DFT results

* GeHf<sub>2</sub>O<sub>8</sub>Si in I-4m2, #119, 1:1 superlattice: PBEsol volume 11.1 Å³ per atom
* Ag<sub>2</sub>AlInSe<sub>4</sub> in Pm, #6, 1:1 superlattice: PET-OMat-S (machine-learned potential) volume 27.6 Å³ per atom
* Gd<sub>2</sub>KRbS<sub>2</sub>Se<sub>2</sub> in P2/m, #10, 1:1 superlattice: MACE-MPA-0 (machine-learned potential) volume 29.7 Å³ per atom
* ordered Ba₀.₅Ca₀.₅Se₀.₂₅S₀.₂₅Te₀.₅ in Pm, monoclinic, 1 + 1 superlattice: PET-OMAD-S (machine-learned potential) volume 32.1 Å³ per atom
* YSeS in Pmmm, 1 + 1 superlattice: r2SCAN volume 24.2 Å³ per atom
* HKO<sub>3</sub>S in P-1, #2: HSE06 volume 14.2 Å³ per atom
* Al2Si2SbP in Pm, 1 + 1 superlattice: HSE06 volume 23.1 Å³ per atom
* CoSi in Pnma, #62: PBEsol volume 11.3 Å³ per atom
* wurtzite CGe: PBEsol volume 11.9 Å³ per atom
* Ag<sub>2</sub>GaRuSc<sub>4</sub> in R-3m, #166: PBEsol volume 18.1 Å³ per atom
* TaRh in Pmma: HSE06 volume 15.6 Å³ per atom
* tetragonal O<sub>2</sub>Zr: PET-MAD-S 1.6 (machine-learned potential) volume 11.3 Å³ per atom [experiment: volume = 11.16 Å³/atom (diffraction)]